- davemaoite (CaSiO3) [Pm-3m, no. 221], -2.25% biaxial strain in (001), no Poisson relaxation: HSE electron band mass 0.40 m_e
- tetragonal Ni5Al4Ge [P4/mmm, no. 123]: GGA-PBEsol V/N 11.8 Å3/atom
- monoclinic NiCl2 [P21/c, no. 14]: HSE calculated direct gap Eg,dir 2.895 eV; vs experimental value: NiCl2 (R-3m): band gap = 4.7 eV (single crystal, 100 K, photoconductivity)
- ordered W0.75Mo0.25S1.75Se0.25, 2D sheet: GGA-PBEsol (remark: doubtful) ionization potential (IP) 5.58 eV
- C14H12Br4 [P-1], at 1.5 GPa: rVV10 V/N 11.1 Å3/atom; vs experimental value: C14H12Br4 (P-1) at ambient pressure: volume = 12.28 Å³/atom (100 K, diffraction)
- orthorhombic Co2PtCu [Pmmm, no. 47]: DFT-LDA V/N 11.6 Å3/atom
- tetragonal Ni3Fe [I4/mmm, no. 139], at the lattice parameters of Ni3Sn: PET-OMat-S (machine-learned potential) bulk modulus 89 GPa
- monoclinic MoAs2 [C2/m, no. 12], (010) plane strained biaxially by +2%: HSE calculated bandgap energy 0.00 eV; vs experimental value: unstrained MoAs2 (C2/m): band gap = 0 eV (a metal, no gap)